## iron gallium germanide Fe3GaGe2 (P6/mmm), neutral Ge monovacancy (V_Ge), 36-atom cell, from the pure elements
MACE-MPA-0 (machine-learned potential) results
formation enthalpy: 2.37 eV

## zirconium nitride Zr4N5, (100) surface slab, about 11 Å thick, with O for the outermost N
SOGGA results
work function: 1.57 eV

## Co2PdNi6 intermetallic (C2/m), (001)-oriented surface, 14.2 Å film
PBEsol results
work function: 4.68 eV

## Mg3Gd intermetallic (Fm-3m), (110)-oriented surface, 5.1 Å film
PBEsol+U results
remark: not the ground state
DOS near E_F (about ±0.2 eV): 0.927 states/eV per atom
spin polarisation near the Fermi level: 13.55 %
maximum atom-resolved spin moment: 7.032 Bohr magnetons

## HfSTe (P21/m), neutral Cu interstitial, 24-atom cell
r²SCAN-L results
calculated gap between the highest occupied and lowest unoccupied levels: 0.000 eV

## strontium aluminum tin oxide Sr3Al2SnO9 (P-3m1), neutral Al monovacancy (V_Al), 45-atom cell
PBEsol results
DOS near E_F (about ±0.4 eV): 0.715 states/eV per atom

## scandium palladium telluride ScPd5Te (P4/mmm), P-on-Te substitution (P_Te), 1 in 4
HSE06 results
ΔE_sub: -0.37 eV

## Y3Rh2 intermetallic (R-3), neutral interstitial N (N_i), 30-atom cell, from the pure elements
PBEsol results
formation enthalpy: -2.82 eV

## Ta4MoSe10 (Cm), Sb substituting for Ta (site 3 of 4), 1 in 12
HSE06+D3(BJ) results
remark: doubtful: the cell isn't fully relaxed
DOS near E_F (about ±0.4 eV): 0.373 states/eV per atom

## uranium manganese phosphide UMn4P2 (P42/mnm)
r2SCAN results
DOS near E_F (about ±0.4 eV): 1.297 states/eV per atom

## yttrium silver silicide Y3Ag2Si4 (C2/m)
PET-OMat-S (machine-learned potential) results
E_f: -0.62 eV atom⁻¹

## zirconium titanium germanide ZrTi6Ge4 (R-3m), (0001)-oriented surface, 7.0 Å film
HSE06 results
work function: 4.53 eV

## Ti6WAl5 intermetallic (Cmmm), (010)-oriented surface, 18.5 Å film
vdW-DF2 results
remark: doubtful: it includes the strain energy of another functional's geometry
γ_surf: 1.48 J/m²

## sodium uranate(V) (NaUO3) (Pnma)
r2SCAN results
maximum atom-resolved spin moment: 1.086 Bohr magnetons
measured: ordered moment 0.2 μB (for U, roughly, at a low temperature, by neutron diffraction, on a powder)

## Au3CuGa2 intermetallic (Pmmn)
PET-MAD-S 1.6 (machine-learned potential) results
Voigt–Reuss–Hill shear modulus: 18.09 GPa
polycrystalline Young's modulus (Hill): 51.12 GPa
VRH Poisson's ratio: 0.413
longitudinal sound velocity v_l (polycrystalline): 3.013 km/s
polycrystalline shear wave velocity: 1.160 km/s
Θ_D (elastic): 154.3 K

## niobium sulfide Nb3S4 (P63/m), Br-on-S substitution (Br_S) (6-fold site), 1 in 16
rSCAN results
remark: doubtful: it includes the strain energy of another functional's geometry
ΔE_sub: 1.78 eV

## yttrium tribromide (YBr3) (R-3), freestanding sheet, 4 layers
HSE06+D3(BJ) results
ionization energy: 8.20 eV

## Fe5Co intermetallic (P-1)
HSE06 results
calculated E_gap: 0.00 eV

## Mg2CdHg5Se2Te6 (P1)
PBEsol results
remark: doubtful: it relaxed to a cell whose proportions differ from the given one's by over 8%
excess enthalpy over a mechanical mixture of Cm MgCd3SeTe3 and Cm MgHg3SeTe3: -0.888 meV/atom

## beryllium zinc mercury telluride BeZnHg3Te5 (Pm)
HSE06 results
remark: doubtful: it includes the strain energy of another functional's geometry
excess enthalpy over a mechanical mixture of R3m BeZn4Te5 and R3m BeHg4Te5: 4.106 meV/atom

## ordered Hf0.5Ti0.5S2 (P21/m), neutral S monovacancy (V_S) (next to 2 Hf and 1 Ti), 36-atom cell
r²SCAN+rVV10 results
total magnetic moment per cell: 2 Bohr magnetons
maximum atom-resolved spin moment: 0.339 Bohr magnetons

## molybdenum bismuth fluoride MoBiF6 (R-3), (10-10)-oriented surface, 4.9 Å film
HISS results
remark: doubtful: it includes the strain energy of another functional's geometry
γ_surf: 0.28 J/m²

## ditantalum pentoxide (Ta2O5) (Cmmm), Ru-on-Ta substitution (Ru_Ta), 1 in 8
HSE06 results
remark: doubtful: differences from other cells or methods may come from unequal k-meshes, smearings or other settings
maximum atom-resolved spin moment: 1.704 Bohr magnetons

## scandium indium oxide ScInO (R-3m), (11-20)-oriented surface, 10.3 Å film
LDA results
remark: doubtful: it includes the strain energy of another functional's geometry
γ_surf: 1.05 J/m²

## YScGe2O7 (C2)
DSH results
calculated largest gap near E_F: 7.720 eV
calculated gap between the highest occupied and lowest unoccupied levels: 7.720 eV

## scandium indium aluminum nitride ScInAl2N4 (P3m1), (11-20)-oriented surface, 5.0 Å film
r2SCAN results
γ_surf: 1.71 J/m²

## burnt lime (CaO), Sc-on-Ca substitution (Sc_Ca), 1 in 16
HSE06 results
remark: doubtful
total magnetic moment per cell: 0.250 Bohr magnetons
maximum atom-resolved spin moment: 0.103 Bohr magnetons

## EuFe2P2 (I4/mmm), neutral P vacancy, 25-atom cell
PBEsol results
average outward relaxation of the first-neighbor shell around the defect: -0.063 Å
maximum host-atom displacement Δr_max: 0.079 Å

## Ti3Se (Cmcm), (010) surface, 9.4 Å film
PBEsol results
work function: 3.99 eV

## strontium ruthenium phosphide SrRuP (P4/nmm), (100)-oriented surface, 10.0 Å film
PBEsol results
DOS near E_F (about ±0.2 eV): 0.800 states/eV per atom

## La4Pt4MgIn intermetallic (P4/m)
r2SCAN results
remark: doubtful
excess enthalpy over a mechanical mixture of P4/mbm La2Pt2In and P4/mbm La2Pt2Mg: -2.431 meV/atom

## RaPo3 (P4/mbm), (100) surface, 12.3 Å film
HSE06 results
average nearest-neighbor distance: 3.305 Å
film thickness t from the outermost nuclear positions: 11.88 Å
minimum distance between any two atoms: 3.135 Å